Calculated properties

Calculations on LaAsP4 [P21/m] with hybrid DFT (HSE06) yield a magnetic moment of 0.00 μB per atom.
Calculations on orthorhombic SrLuCuSe$_{3}$ [#63] with DFT (r2SCAN) yield a magnetic moment of 0.00 μB per atom.
Calculations on SnGeO4 [P21/c] with hybrid DFT (HSE06) yield a magnetic moment of 0.00 μB per atom.
With hybrid DFT (HSE06), we obtain for orthorhombic K$_{2}$PtAs$_{2}$ [#63] a magnetic moment of 0.00 μB per atom.
With r2SCAN+rVV10, we obtain for alpha-sodium metavanadate a magnetic moment of 0.00 μB per atom.
With DFT (r2SCAN), we obtain for Na2ZnGeO4 [P2/m] a magnetic moment of 0.00 μB per atom.
Calculations on TlMn2Cl6 [P-31m] with r2SCAN+U+rVV10 yield a magnetic moment of 1.01 μB per atom.
Calculations on YScSi [I4/mmm] with DFT (r2SCAN) yield a magnetic moment of 0.28 μB per atom.
With DFT (r2SCAN), we obtain for monoclinic Y$_{5}$TeS$_{5}$ [#12] a magnetic moment of 0.00 μB per atom.
As measured, LiCoPO4 (olivine, orthorhombic, Pnma) has a saturation moment per atom of 0.5143 μB (along b, pulsed-field magnetization). With r2SCAN+U, we obtain for monoclinic LiCoPO$_{4}$ (lithium cobalt phosphate) [#9] a magnetic moment of 0.00 μB per atom.
With r2SCAN+rVV10, we obtain for orthorhombic TaNiAs [#62] a magnetic moment of 0.00 μB per atom.
With DFT (r2SCAN), we obtain for tetragonal Li$_{2}$CoIn$_{8}$ [#123] a magnetic moment of 0.00 μB per atom.
Calculations on tetragonal ZnGa$_{2}$SiAs$_{4}$ [#121] with DFT (r2SCAN) yield a magnetic moment of 0.00 μB per atom.
Calculations on Al8BC5 [R-3m] with r2SCAN+rVV10 yield a magnetic moment of 0.00 μB per atom.
With hybrid DFT (HSE06), we obtain for rocksalt mercury polonide a magnetic moment of 0.00 μB per atom.
With DFT (r2SCAN), we obtain for tetragonal BaAl$_{3}$Si [#107] a magnetic moment of 0.00 μB per atom.
With r2SCAN+rVV10, we obtain for monoclinic Cu$_{2}$MgIn$_{2}$S$_{5}$ [#8] a magnetic moment of 0.00 μB per atom.
Calculations on cubic YMgNi$_{4}$ [#216] with DFT (r2SCAN) yield a magnetic moment of 0.10 μB per atom.
Calculations on trigonal Ca$_{2}$MgO$_{3}$ [#164] with r2SCAN0 yield a magnetic moment of 0.00 μB per atom.
With DFT (r2SCAN), we obtain for Sc2HfO5 [Cmc21] a magnetic moment of 0.00 μB per atom.
With DFT (r2SCAN), we obtain for hexagonal SnTa$_{3}$S$_{6}$ [#193] a magnetic moment of 0.00 μB per atom.
With hybrid DFT (HSE06), we obtain for monoclinic SrCaLaBiO$_{6}$ [#7] a magnetic moment of 0.00 μB per atom.
With r2SCAN+rVV10, we obtain for rhombohedral CaAu$_{8}$Bi$_{3}$ [#160] a magnetic moment of 0.00 μB per atom.
Calculations on Sr2Au2Sn [Immm] with DFT (r2SCAN) yield a magnetic moment of 0.00 μB per atom.
With HSEsol, we obtain for Pb2TeBr2 [C2/m] a magnetic moment of 0.00 μB per atom.
With r2SCAN+rVV10, we obtain for Y2MoRu3 [R-3m] (remark: the magnetic order is undecided) a magnetic moment of 0.12 μB per atom.
Calculations on orthorhombic Th$_{5}$SiS$_{4}$ [#71] with DFT (r2SCAN) yield a magnetic moment of 0.00 μB per atom.
Calculations on InRhF6 [R-3] with r2SCAN+U yield a magnetic moment of 0.00 μB per atom.
Calculations on ScPdZn [Cmcm] with DFT (r2SCAN) yield a magnetic moment of 0.00 μB per atom.
Calculations on dolomite CaMg(CO3)2 [R-3] with DFT (r2SCAN) yield a magnetic moment of 0.00 μB per atom.
Calculations on orthorhombic GdAsTe [#62] with DFT (r2SCAN) yield a magnetic moment of 0.00 μB per atom.
Calculations on orthorhombic KFeF$_{4}$ (potassium tetrafluoroferrate(III)) [#63] with r2SCAN+U yield a magnetic moment of 0.00 μB per atom.